DFT results

GGA-PBE predicts that monoclinic ordered Ga$_{1.5}$Al$_{0.5}$AsBi (Cm) has a unit cell dimension a of 14.23 Å, a unit-cell parameter b of 4.317 Å, a unit-cell edge length c of 7.471 Å, a mass density of 5.904 g cm⁻³, a mean distance to the closest neighbouring atom of 2.572 Å and an interaxial angle β in the conventional cell of 99.96 deg.
HSE06@PBE gives the (11$\bar{2}$0) surface of trigonal MgBe$_3$O$_4$ (P3m1) (thickness t = 5.7 Å) a valence band maximum below the vacuum level of 7.56 eV.
GGA-PBE predicts that the (101) surface of NiRu (P4/mmm) (4.2 Å film) has a vacuum work function of 5.14 eV.
HSE06@PBE predicts that trigonal ordered In$_{0.5}$Ga$_{0.5}$N (P3m1) has a calculated E$_g$^dir of 1.509 eV. As measured, In0.5Ga0.5N (alloy, wurtzite, P63mc) has a band gap of 1.75 eV (film, 295 K, optical absorption).